First-principles data

Crystal  Symmetry  System  Functional  Remark  Result  experimental value
cubic BaSnO3  Pm-3m  -  PBEsol  -  mean atomic volume 14.1 A^3/atom  volume = 13.87 Å³/atom (diffraction)
InGa2As3  P3m1  Zn substituting for Ga (site 2 of 2), 1 in 8  PBE  -  a-axis length 4.151 Å; c-axis lattice parameter 10.26 Å; average distance from the dopant site to its 4 nearest neighbors 2.486 Å; volumetric strain based on volume per atom -0.788 %  -
AuCuIn₈  C222  -  PET-MAD-S 1.6 (machine-learned potential)  without LO-TO splitting  maximum zone-center phonon frequency (no LO-TO splitting) 164 cm⁻¹  -
Cd₃Sc  P6₃/mmc  Ta incorporated on the Sc sublattice, sublattice concentration 1/6  PBE  -  a-axis length 6.346 Å; c-axis lattice parameter 4.900 Å; average distance from the dopant site to its 12 nearest neighbors 3.084 Å; volumetric strain based on volume per atom -1.660 %  -
ordered PtTe₁.₇₅S₀.₂₅  P3  -  r2SCAN+D3(BJ)  -  electronic DOS in a window of about ±0.4 eV centered on the Fermi energy 0.358 states/eV per atom  -
AlGa₅P₆  P3m1  -  PBEsol  -  a-axis length 3.849 Å; c-axis lattice parameter 18.84 Å  -
ordered Ga₀.₅Al₀.₅As₀.₅Sb₀.₅  R3m  Pb incorporated on the Al sublattice, sublattice concentration 1/7  r²SCAN  -  a-axis length 4.229 Å; c-axis lattice parameter 20.61 Å; average distance from the dopant site to its 4 nearest neighbors 2.861 Å; volumetric strain based on volume per atom 2.906 %  -
YSc2N3  I4/mmm  -  PET-OMAD-S (machine-learned potential)  -  mean atomic volume 12.3 A^3/atom  -
Ga2PSb  P3m1  (11-20) surface, 6.1 Å film  PBE  -  computed minimum vertical band gap 0.842 eV  -
ordered ZnS₀.₆Se₀.₄  Cm  neutral S vacancy (site 3 of 3), vs. pure elements, 30 atoms/cell  revTPSS  doubtful: it includes the strain energy of another functional's geometry  defect formation enthalpy ΔHf 3.39 eV  -
indium sesquioxide  C2/m  -  PBE0+D3(BJ)  -  computed minimum vertical band gap 2.954 eV  In2O3 (bixbyite, Ia-3): band gap = 2.9 eV
ordered CdS₀.₇₅Se₀.₂₅  P4̄3m  Cl incorporated on the S sublattice, sublattice concentration 1/12  PBE  -  a-axis length 6.043 Å; average distance from the dopant site to its 4 nearest neighbors 2.845 Å; volumetric strain based on volume per atom 2.045 %  -
AlAs₃GaIn  -  thin film exposing the (112̄0) face, ~8 Å thick, indexed on the ordered crystal's axes, outermost As replaced by P  HSE06@PBE  -  electron affinity χ 3.81 eV  -
Ga₂S₂Te  I4₁md  -  HSE06@PBE  -  computed VBM–CBM gap 2.86 eV  -
Al₃In₂Mg₃O₁₂Sc  Cm  -  SevenNet-0 (machine-learned potential)  -  mean atomic volume 11.4 A^3/atom  -
BaSrHfTiO6  Pmmm  -  MACE-MPA-0 (machine-learned potential)  -  isotropic shear modulus μ (Hill approximation) 98.01 GPa; polycrystalline Young's modulus (Hill) 245.5 GPa; highest zone-center phonon frequency of the computed cell 751.8 cm⁻¹; ν (Hill average) 0.252; longitudinal sound velocity vl (polycrystalline) 6.653 km s⁻¹; transverse sound velocity vt of the polycrystalline aggregate 3.829 km s⁻¹  -